Crystal, Space group, Method, Quasiparticle band gap from QSGW including vertex corrections [eV], Lowest direct QP bandgap (QSGW incl. vertex correction) [eV], measured
rhombohedral ordered Ga0.5Al1.5O3, R3, QSGW with the vertex, 8.81, 8.89, "Ga0.5Al1.5O3 (alloy, R-3c): band gap = 7.88 eV (film, XPS energy-loss onset)"